Computed values

compound  symmetry  case  method  remark  result  observed
InGaAlP$_3$  P3m1  (0001) biaxial strain, ε = +1%  GW (G0W0 from PBE)  -  calculated E$_g$ 1.84 eV  -
PdCoNi$_2$  P$\bar{6}$m2  -  DFT-LDA  -  calculated E$_g$ 0.00 eV  -
HfGeSi2O8  Imm2  at 10 GPa  DFT (PBEsol)  -  average volume per atom 9.2 A^3/atom  -
HfSSe  P3m1  -  rev-vdW-DF2  -  calculated min. direct gap 1.544 eV  -
tetragonal BaTiO3  P4mm  -2.4% biaxial strain in the (110) plane  HSE06 hybrid DFT  -  calculated E$_g$ 3.28 eV  unstrained BaTiO3 (tetragonal, P4mm): band gap 3.2 eV (approximate)
orthorhombic Mo3ReS8  Imm2  ε_biax = +2% in the (010) plane  r2SCAN+D3(BJ)  -  a-axis length 3.227 Å; b 24.33 Å; cell length c 5.612 Å; theoretical density 5.507 g/cc; mean nearest-neighbour (NN) spacing 2.399 Å; distance from molybdenum to the closest atom in its first coordination shell 2.397 Å  -
CrSSe  P3m1  (0001) biaxial strain, ε = -3%  rev-vdW-DF2  -  total magnetic moment per atom 0.70 μB/atom  -
GaAlAsSb  P3m1  at 1 gigapascals  DFT (PBEsol)  -  average volume per atom 25.3 A^3/atom  -
Al$_2$SeS  -  ultrathin sheet, lattice fixed to that of Ga$_2$SeS  DFT (PBE)  -  lowest ω$_{opt}$(Γ) (< 0 if imaginary) 72.86 cm^-1  -
EuTiGe$_3$O$_9$  P$\bar{6}$c2  -  PBE+U  -  a-axis length 6.757 Å; cell length c 10.36 Å  -
TiNbRuAl  F$\bar{4}$3m  -  DFT (PBE)  -  a-axis length 6.335 Å; theoretical density 7.023 g/cc; mean nearest-neighbour (NN) spacing 2.743 Å; distance from titanium to the closest atom in its first coordination shell 2.743 Å; maximum first-shell Ti–neighbour separation r$_{max}$ 2.743 Å  -
GaAlP$_2$  P3m1  -0.75% uniaxial strain parallel to [11$\bar{2}$0]  DFT (PBE)  -  mean transverse normal strain 0.169 %  -
CuOsCa$_2$O$_6$  Fm$\bar{3}$m  -  r2SCAN meta-GGA  doubtful  formation energy per atom -1.83 eV/atom  -
Zr6FeTe2  P-62m  -1.5% uniaxial strain along [1-100]  DFT (PBEsol)  -  near-Fermi-level density of states (DOS, window half-width ≈ 0.2 eV) 0.869 states/eV per atom; E$_{strained}$ − E$_{unstrained}$ 2.400 meV atom⁻¹  -
ReTe2  Pa-3  -  rev-vdW-DF2  without LO-TO splitting  ω$_{max}$(Γ) 177 cm^-1  -
α-SnO  P4/nmm  -  DFT-LDA  -  near-Fermi-level density of states (DOS, window half-width ≈ 0.2 eV) 0.075 states/eV per atom  -
spinel tricobalt tetroxide  -  (111) biaxial strain, ε = -0.75%  DFT (PBEsol)  not the ground state  average volume per atom 9.0 A^3/atom  unstrained Co3O4 (Fd-3m): volume 9.37 Å³/atom (diffraction)
Pb3NSb  Pm-3m  -  MACE-MPA-0 (machine-learned potential)  -  average volume per atom 26.3 A^3/atom  -
Ag$_6$Ni$_6$MnO$_{14}$  R$\bar{3}$  -  PBE+U  -  average volume per atom 11.2 A^3/atom  -
tetragonal PTO  -  (110) biaxial strain, ε = -2%  GW (G0W0 from PBE)  -  calculated min. direct gap 3.703 eV  -
GeSi9  R3m  -  Tersoff (force field)  without LO-TO splitting  ω$_{max}$(Γ) 530 cm^-1  -
Fe$_6$Co$_5$Pd  Pmmm  -  SevenNet-l3i5 (machine-learned potential)  -  lowest ω$_{opt}$(Γ) (< 0 if imaginary) 36.72 cm^-1  -
HfZr$_3$Se$_8$  P$\bar{3}$m1  -  HSEsol  -  calculated E$_g$ 0.59 eV  -
Na$_2$TaNbO$_6$  P4/mmm  -  DFT (PBE)  doubtful  lowest ω$_{opt}$(Γ) (< 0 if imaginary) -159.8 cm^-1  -